Calculated properties

Na$_2$CdBr$_4$ (Cmmm, orthorhombic) was studied in TASK, where its average electron effective mass equals 0.60 m_e.

Within PET-OMAD-S (machine-learned potential), ordered In$_{0.75}$Al$_{0.25}$As$_{0.5}$Sb$_{0.5}$ (P3m1, trigonal) (uniaxially strained by -1% along [0001]) is found to have a lowest ω$_{opt}$(Γ) (< 0 if imaginary) of 26.41 cm^-1.

FeGa (Cmcm) was studied in r2SCAN (remark: not the ground state), where its density equals 7.881 g/cc, its mean NN distance equals 2.435 Å, its length of lattice vector a equals 2.641 Å, its lattice constant b equals 9.432 Å, its c-axis length equals 4.248 Å and its mean bond length between the Fe site and its 11 nearest neighbours equals 2.680 Å.

Within PBEsol+D3(BJ), ordered Mg$_{0.5}$Hg$_{0.5}$S (R3m, rhombohedral) is found to have an average electron effective mass of 0.11 m_e.

In experiments on unstrained CuInSe2 (chalcopyrite, I-42d), the band gap is 1.02 eV. Within LDA, chalcopyrite CuInSe$_2$ (uniaxially strained by -0.8% along [110]) is found to have a calculated energy gap of 0.0 eV.

Cu2CdSiSeTe3 (Cm) was studied in BLYP, where its directionally averaged hole effective mass (harmonic mean) equals 0.140 m_e.

Cs$_2$AuCl (Cmcm, orthorhombic) (+1.2% (001) biaxial strain) was studied in DD-r2SCANH, where its calculated E$_g$^dir equals 1.777 eV.

Experiment gives unstrained Pb3O4 (P42/mbc) a volume of 18.20 Å³/atom (293 K, diffraction). Pb$_3$O$_4$ (Pbam, orthorhombic) (uniaxially strained by +4.5% along [010]) was studied in r2SCAN, where its V/N equals 18 Å³ per atom.

Within r2SCAN, Au$_5$Cu (P4/mmm, tetragonal) is found to have a lowest ω$_{opt}$(Γ) (< 0 if imaginary) of 34.20 cm^-1.

LuHfZr$_2$ (Cmmm, orthorhombic) (lattice fixed to that of ScHfZr$_2$) was studied in BLYP, where its calculated energy gap equals 0.0 eV.

Ti$_4$TaV$_3$Mn$_2$ (Amm2, orthorhombic) was studied in PBEsol, where its formation energy per atom equals -0.1 eV per atom.

Within PET-OMat-S (machine-learned potential), VFeBi (P6$_3$/mmc, hexagonal) is found to have a second-order elastic constant C$_{11}$ of 42.96 GPa, a second-order elastic constant C$_{12}$ of 155.8 GPa, a second-order elastic constant C$_{13}$ of 33.55 GPa, a second-order elastic constant C$_{33}$ of 153.0 GPa and a second-order elastic constant C$_{44}$ of 10.46 GPa.

Within PBEsol, Pb$_4$CdSTe$_4$ (R-3m, rhombohedral) is found to have a V/N of 30 Å³ per atom.

Within HSE06, ordered Ba$_{0.5}$Sr$_{0.5}$Te (P4/mmm, tetragonal) (uniaxially strained by -2% along [001]) is found to have a calculated energy gap of 2.3 eV.

Within SCAN+rVV10, Rb2TeO4 (I-42m) is found to have an average electron effective mass of 0.75 m_e.

PbSn$_3$S$_4$ (Cmmm, orthorhombic) was studied in r2SCAN, where its maximum zone-centre vibrational frequency of the computational cell equals 237.5 cm^-1.